First-principles data

Calculations on SrPt$_{2}$GeAl (#119) with PBEsol yield an elastic constant C33 of 144.2 GPa, an elastic constant C44 of 40.60 GPa, a Drude plasma energy (mean over directions) of 5.464 eV, a Drude plasma energy (in the basal plane) of 6.243 eV, a Drude plasma energy (along c) of 3.410 eV and a resistivity times mean free path, ρλ (mean over directions) of 11.68 10⁻¹⁶ Ω m². With LDA, we obtain for Ca$_{4}$AsSbO (#107) (-0.8% equibiaxial strain in (100)) (remark: without LO-TO splitting) a top optical phonon of 426 cm-1. With r²SCAN, we obtain for Ga$_{4}$Al$_{3}$N$_{7}$ (#160) an energy of formation of -0.71 eV/atom. Calculations on NbV$_{2}$N (#12) with mBEEF (remark: doubtful: it includes the strain energy of another functional's geometry) yield an energy of formation of -0.76 eV/atom. With PBEsol, we obtain for RhCu4Al3 (P3m1) a density of states within about 0.2 eV of the Fermi level of 0.358 states/eV per atom, a shear modulus (Hill average) of 51.16 GPa, a Young's modulus (Hill average) of 136.7 GPa, an elastic constant C11 of 206.2 GPa, an elastic constant C12 of 101.3 GPa and an elastic constant C13 of 96.15 GPa. Calculations on NbMo$_{2}$Se$_{2}$Te$_{4}$ (#156) ((0001) in-plane biaxial strain of -4.5%, no out-of-plane cell relaxation) with r2SCAN+rVV10 yield a mean distance to the nearest neighbour of 2.652 Å, a shortest distance from Se to its first shell of neighbours of 2.573 Å and a longest distance from Se to its first shell of neighbours of 2.575 Å. Calculations on NaICl$_{2}$ (#166) with HSE06 yield a volume of 32.1 Å³/atom. Calculations on Sc4AlGaN2 (P-6m2) with HSE06 yield an energy of formation of -1.28 eV/atom. With PBEsol, we obtain for GaAlNAs (P3m1) (at 3 GPa) a resistivity from phonons at 300 K (in the basal plane) of 35.17 μΩ cm, a resistivity from phonons at 300 K (along c) of 47.39 μΩ cm, an electron-phonon coupling constant λ of 0.297 and an electrons' mean free path at 300 K of 13.94 nm. Calculations on ordered AuAlS$_{0.5}$Se$_{1.5}$ (#5) with HSE06 yield an energy of formation of -0.64 eV/atom. Calculations on two-layer pseudowollastonite (CaSiO3) (C2/c) (+2% biaxial strain in the (001) plane) with PBEsol yield a volume of 13.4 Å³/atom. When unstrained CaSiO3 (C2/c) is measured, the volume is 13.27 Å³/atom (diffraction). Calculations on ordered Cd$_{0.2}$Zn$_{0.8}$S$_{0.4}$Se$_{0.6}$ (#160) with MACE-MPA-0+D3(BJ) (machine-learned potential) yield a bulk modulus of 64 GPa. With sX-LDA, we obtain for In (Cmcm) a calculated band gap of 0.00 eV. Measurements on In (phase not stated) find a band gap of 0 eV (a metal, no gap). With BLYP, we obtain for AlAsO4 (F-43m) a bulk modulus of 99 GPa. In the lab, AlAsO4 (low-quartz type, P3121) shows a bulk modulus of 36 GPa (single crystal, single-crystal X-ray diffraction in diamond-anvil cell). With PBEsol, we obtain for LiMgSb (#186) a hole mass (harmonic mean over directions) of 0.217 m_e, a shear modulus (Hill average) of 16.75 GPa, a Young's modulus (Hill average) of 43.15 GPa, an elastic constant C11 of 69.53 GPa and an elastic constant C12 of 35.40 GPa. With HSE06, we obtain for ordered Ta$_{0.5}$Nb$_{0.5}$Pt (#12) (+2.4% equibiaxial strain in (001)) a calculated band gap of 0.00 eV.